{"compound": "gamma-brass Ag5Zn8", "system": "+3% uniaxial strain parallel to [111]", "method": "CHGNet 0.3.0 (machine-learned potential)", "average volume per atom [Å³/atom]": 16, "observed": "unstrained Ag5Zn8 (I-43m): volume = 15.62 Å³/atom (diffraction)"}
{"compound": "tetragonal lithium indium oxide", "system": "under biaxial strain of -2.4% in the (001) plane", "method": "DFT (PBEsol)", "average volume per atom [Å³/atom]": 11}
{"compound": "Y4MnCuTi2O12", "space_group": "P-1", "system": "under biaxial strain of -1.5% in the (001) plane", "method": "MACE-MPA-0 (machine-learned potential)", "average volume per atom [Å³/atom]": 12}
{"compound": "TiMoSi4", "space_group": "F222", "system": "+1.5% uniaxial strain parallel to [001]", "method": "PET-OMat-S (machine-learned potential)", "average volume per atom [Å³/atom]": 14}
{"compound": "beta-pyrochlore RbOs2O6", "method": "DFT (PBEsol)", "average volume per atom [Å³/atom]": 15, "observed": "volume = 14.37 Å³/atom (300 K, diffraction)"}
{"compound": "MgHfSb2", "space_group": "R-3m", "method": "DFT-LDA", "average volume per atom [Å³/atom]": 24}
{"compound": "LaNi2Ge2", "space_group": "I4/mmm", "system": "-1% uniaxial strain parallel to [001]", "method": "PET-OMat-S (machine-learned potential)", "average volume per atom [Å³/atom]": 17}
{"compound": "zinc blende indium(III) arsenide", "system": "under biaxial strain of +0.75% in the (110) plane", "method": "SevenNet-l3i5 (machine-learned potential)", "average volume per atom [Å³/atom]": 30, "observed": "unstrained InAs (F-43m): volume = 27.79 Å³/atom (diffraction)"}
{"compound": "PbSc2TiO6", "space_group": "R32", "system": "at 3 GPa", "method": "DFT (PBE)", "average volume per atom [Å³/atom]": 13}
{"compound": "Si4C3Ge", "space_group": "Amm2", "system": "-1% uniaxial strain along [001]", "method": "DFT (PBEsol)", "average volume per atom [Å³/atom]": 13}
{"compound": "Ba2NbTiO6", "space_group": "P4/mmm", "system": "under biaxial strain of -1% in the (110) plane", "method": "DFT-LDA", "average volume per atom [Å³/atom]": 13}
{"compound": "NiAg2Al3", "space_group": "P4/mmm", "system": "+0.75% biaxial strain in the (001) plane", "method": "PET-OMat-S (machine-learned potential)", "average volume per atom [Å³/atom]": 15}
{"compound": "ReSTe", "space_group": "F-43m", "method": "r2SCAN meta-GGA", "average volume per atom [Å³/atom]": 22, "observed": "volume = 21.11 Å³/atom (296 K, diffraction)"}
{"compound": "K2NiF4-type Sr2MnO4", "system": "under biaxial strain of +1.6% in the (001) plane", "method": "DFT (PBE)", "average volume per atom [Å³/atom]": 13, "observed": "unstrained Sr2MnO4 (I4/mmm): volume = 12.80 Å³/atom (diffraction)"}
{"compound": "MgO (magnesia)", "space_group": "Fm-3m", "method": "r²SCAN+rVV10", "average volume per atom [Å³/atom]": 9, "observed": "volume = 9.44 Å³/atom (diffraction)"}
{"compound": "rock salt gallium(III) nitride", "method": "DFT (PBEsol)", "average volume per atom [Å³/atom]": 9, "observed": "GaN (P63mc): volume = 11.52 Å³/atom (diffraction)"}
{"compound": "SnGeSi4O12", "space_group": "C2", "system": "at 2 GPa", "method": "rigid-ion Morse (force field)", "average volume per atom [Å³/atom]": 13}
{"compound": "InGa2SbAs2", "space_group": "P3m1", "method": "DFT (PBEsol)", "average volume per atom [Å³/atom]": 27}
{"compound": "GaAl5P5N", "space_group": "Cm", "method": "GFN1-xTB (tight binding)", "average volume per atom [Å³/atom]": 20}
{"compound": "Nb2WVO8", "space_group": "Cmm2", "system": "under biaxial strain of -1.5% in the (001) plane", "method": "DFT (PBEsol)", "average volume per atom [Å³/atom]": 11}
{"compound": "half-Heusler YNiBi", "space_group": "F-43m", "method": "DFT (PBEsol)", "average volume per atom [Å³/atom]": 22}
{"compound": "CsRbPb2Br6", "space_group": "P4/mmm", "method": "MACE-MPA-0+D3(BJ) (machine-learned potential)", "average volume per atom [Å³/atom]": 42}
{"compound": "ordered PbS0.6Te0.4", "space_group": "R-3m", "system": "under biaxial strain of +0.8% in the (0001) plane", "method": "MACE-MPA-0 (machine-learned potential)", "average volume per atom [Å³/atom]": 31}
{"compound": "MnCoW2O8", "space_group": "P2", "system": "-0.75% uniaxial strain parallel to [001]", "method": "CHGNet 0.3.0 (machine-learned potential)", "average volume per atom [Å³/atom]": 12}